{"formula": "cadmium telluride (CdTe)", "sg": "I-43d, No. 220", "measured": "CdTe (F-43m): formation enthalpy -92.5 kJ/mol (single crystal, 298 K)", "xc": "r²SCAN+rVV10", "energy of formation [eV/atom]": -0.42}
{"formula": "CuSr4Li7Si4O16", "sg": "P-4, No. 81", "xc": "r2SCAN", "energy of formation [eV/atom]": -2.79}
{"formula": "AlCoFeTi", "sg": "F-43m, No. 216", "xc": "r2SCAN", "bulk modulus [GPa]": 207}
{"formula": "InSbO2F4", "sg": "C2/m, No. 12", "xc": "r²SCAN+rVV10", "volume [Å³/atom]": 14.0}
{"formula": "Ca5Pb6Bi4Te18", "sg": "C2/m", "xc": "r²SCAN+rVV10", "volume [Å³/atom]": 34.1}
{"formula": "spinel Sc2CdSe4(111) surface", "xc": "r2SCAN", "surface energy [J/m2]": 0.68}
{"formula": "Ru2Nb2Ti3(10-14) surface", "sg": "R-3m, No. 166", "xc": "r2SCAN", "work function [eV]": 3.63}
{"formula": "NiPS", "sg": "P2_13, No. 198", "xc": "r2SCAN", "energy of formation [eV/atom]": -0.42}
{"formula": "WK3O5", "sg": "R-3m, No. 166", "xc": "r2SCAN", "volume [Å³/atom]": 20.5}
{"formula": "VSbO5", "sg": "C2/c, No. 15", "case": "neutral O vacancy, O-rich", "xc": "r²SCAN+U", "defect formation energy [eV]": 2.83}
{"formula": "KCsSi2", "sg": "P23, No. 195", "xc": "HSE06", "computed least direct gap [eV]": 1.75}
{"formula": "Ra2P", "sg": "I4/mmm", "case": "(103) surface", "xc": "r²SCAN+D4", "remark": "perhaps lowered by a distortion", "surface energy [J/m2]": 0.18}
{"formula": "Al2Te5", "sg": "C2/m, No. 12", "xc": "r²SCAN+rVV10", "computed band gap [eV]": 1.17}
{"formula": "Pt2AgSi", "sg": "Pnma", "case": "no spin", "xc": "r2SCAN", "computed band gap [eV]": 0.00}
{"formula": "MgV2O4", "sg": "I41/a", "measured": "MgV2O4 (tetragonally distorted spinel, I-4m2): ordered moment 0.47 μB (for V, neutron diffraction)", "xc": "r²SCAN+U", "largest atomic moment [μB]": 1.51, "magnetisation [T]": 0.00, "lead of parallel spins over the best other order [meV per magnetic atom]": -24}
{"formula": "Bi18GdSb5Se36", "sg": "Pm, No. 6", "xc": "HSE06", "computed band gap [eV]": 1.25}
{"formula": "PbAs2O6", "sg": "P6_3/mcm, No. 193", "xc": "G0W0 with spin-orbit coupling", "computed band gap [eV]": 4.65}
{"formula": "CdCa3S4", "sg": "Pm-3m, No. 221", "xc": "HSE06", "computed least direct gap [eV]": 1.48}
{"formula": "Co3MnB2(131) surface", "sg": "Fmm2, No. 42", "xc": "r2SCAN", "surface energy [J/m2]": 2.59}
{"formula": "Al12Cd4Mg13", "sg": "I-43m, No. 217", "xc": "r2SCAN", "bulk modulus [GPa]": 55}
{"formula": "ReHf3Si3", "sg": "Cmcm, No. 63", "xc": "r2SCAN", "density [g/cm³]": 11.48, "energy above competing phases [meV/atom]": 70, "cohesive energy [eV/atom]": 6.58, "states at Fermi level [per eV per atom]": 0.37}
{"formula": "Nd2O3", "sg": "P-3m1", "xc": "r²SCAN0", "remark": "4f moments left out", "net moment [μB/atom]": 0.00}
{"formula": "HgBeF4", "sg": "Pmn21", "xc": "HSE06", "computed least direct gap [eV]": 5.05, "computed band gap with spin-orbit coupling [eV]": 4.11}
{"formula": "CdPbTeO6", "sg": "P321, No. 150", "xc": "r2SCAN", "volume [Å³/atom]": 13.3}